Simulation summary

compound  symmetry  system  experiment  method  remark  result
wolframite-type magnesium molybdate  -  -  MgMoO4 (C2/m): band gap 4.97 eV (single crystal, optical absorption edge)  DD-RSH-CAM  -  calculated max. energy gap near E_F 4.927 eV; calculated energy separation between the highest filled and lowest empty states 4.927 eV
Cd3STe2  P3m1  Se substituting for S, 1 in 4  -  HSE06  -  calculated max. energy gap near E_F 1.019 eV; calculated energy separation between the highest filled and lowest empty states 1.019 eV
MgCd3Zn2O6  Cm  Ni_Zn center (site 1 of 2), sublattice concentration 1/4  -  HSE06  -  calculated max. energy gap near E_F 1.402 eV; calculated energy separation between the highest filled and lowest empty states 1.402 eV; total spin moment m_s of the cell 2 μB; maximum atom-resolved spin moment 1.707 μB
1T-platinum(IV) sulfide  P-3m1  Ru_Pt center, sublattice concentration 1/9  undoped PtS2 (P-3m1): band gap 0.95 eV  HSE06+D3(BJ)  doubtful  calculated max. energy gap near E_F 0.757 eV; total spin moment m_s of the cell 0.500 μB; maximum atom-resolved spin moment 0.162 μB
kesterite-type CZGS  -  -  band gap 2.07 eV (300 K, optical transmission)  r²SCAN0  -  calculated max. energy gap near E_F 2.814 eV; calculated energy separation between the highest filled and lowest empty states 2.814 eV
PbCdSe2  R3m  -  -  optB86b-vdW  -  calculated max. energy gap near E_F 1.009 eV; calculated energy separation between the highest filled and lowest empty states 1.009 eV
MgLuAlO4  R3m  neutral Mg_Al center, cell size N_atoms = 28  -  HISS  -  calculated max. energy gap near E_F 6.072 eV; calculated energy separation between the highest filled and lowest empty states 0.245 eV; total spin moment m_s of the cell 1 μB; maximum atom-resolved spin moment 0.435 μB
YAlGeO5  Pbam  Ga_Al center, sublattice concentration 1/4  -  HSE06  -  calculated max. energy gap near E_F 5.832 eV; calculated energy separation between the highest filled and lowest empty states 5.832 eV
NbVO5  Pnma  Ru_Nb center, sublattice concentration 1/4  -  DD-RSH-CAM  doubtful: the moment doesn't fit the electron count, so bands are partly filled on this k-mesh  calculated max. energy gap near E_F 0.676 eV; calculated energy separation between the highest filled and lowest empty states 0.000 eV; total spin moment m_s of the cell 2 μB; maximum atom-resolved spin moment 1.318 μB
barium orthovanadate (Ba3V2O8)  R-3m  Ca_Ba center (6-fold site), 8.33% Ca doping  undoped Ba3V2O8 (rhombohedral, R-3m): optical gap 4.0 eV (fundamental absorption boundary, optical absorption)  PBEsol  -  calculated max. energy gap near E_F 3.677 eV; calculated energy separation between the highest filled and lowest empty states 3.677 eV
YSc2In3N6  P4mm  neutral Sc_In center (site 1 of 3), cell size N_atoms = 48  -  HSE06  -  calculated max. energy gap near E_F 1.460 eV; calculated energy separation between the highest filled and lowest empty states 1.460 eV
RuOsTe4  P2/m  -  -  rev-vdW-DF2  -  calculated max. energy gap near E_F 0.334 eV; calculated energy separation between the highest filled and lowest empty states 0.334 eV
Rb3Ag3SbSe8  P1  middle pair  -  LDA  -  calculated max. energy gap near E_F 0.509 eV; calculated energy separation between the highest filled and lowest empty states 0.509 eV
Rb2Li4SbBi  Pmm2  -  -  HSE06  -  calculated max. energy gap near E_F 1.094 eV; calculated energy separation between the highest filled and lowest empty states 1.094 eV
YCuF6  R-3  neutral Vac_F center, cell size N_atoms = 32  -  DD-PBE0  doubtful  calculated max. energy gap near E_F 4.109 eV
AgZnGaSe3  Cm  neutral Ga_Ag center, cell size N_atoms = 36  -  r²SCANh  -  calculated max. energy gap near E_F 1.472 eV; calculated energy separation between the highest filled and lowest empty states 1.472 eV
AuSbS2  P-1  neutral Vac_S center (site 1 of 2), cell size N_atoms = 32  -  HSE06+D3  -  calculated max. energy gap near E_F 1.452 eV; calculated energy separation between the highest filled and lowest empty states 1.452 eV
AgCuHgGeSe4  I-4  neutral Vac_Se center, cell size N_atoms = 32  -  LC-ωPBE+SOC  -  calculated max. energy gap near E_F 4.932 eV; calculated energy separation between the highest filled and lowest empty states 4.932 eV
bismuth(III) sulfide (Bi2S3)  P-1  Ti_Bi center (site 2 of 3), sublattice concentration 1/12  undoped Bi2S3 (orthorhombic, Pnma): band gap 1.3 eV  RS-DDH  doubtful  calculated max. energy gap near E_F 0.814 eV
CaAg2S2  P-3m1  Hg_Ag center, sublattice concentration 1/18  -  PBEsol0  doubtful  calculated max. energy gap near E_F 0.890 eV
tetragonal magnesium orthotitanate  -  Au_Mg center (4-fold site), sublattice concentration 1/8  -  r²SCAN  -  calculated max. energy gap near E_F 2.002 eV; calculated energy separation between the highest filled and lowest empty states 0.282 eV
orthorhombic lead monoxide  -  -  band gap 2.7 eV (at an unstated temperature)  HSE06  -  calculated max. energy gap near E_F 2.855 eV; calculated energy separation between the highest filled and lowest empty states 2.855 eV
LiHAlPO5  P-1  neutral Li_Al center (site 1 of 2), cell size N_atoms = 36  -  HSE12s  -  calculated max. energy gap near E_F 7.232 eV; calculated energy separation between the highest filled and lowest empty states 0.344 eV; total spin moment m_s of the cell 2 μB; maximum atom-resolved spin moment 0.453 μB
In4GaP5  I-4  Al substituting for In, 25% Al  undoped Ga0.2In0.8P (alloy, F-43m): band gap 1.54 eV (single crystal, 300 K, direct, absorption)  PBEsol  -  calculated max. energy gap near E_F 1.248 eV; calculated energy separation between the highest filled and lowest empty states 1.248 eV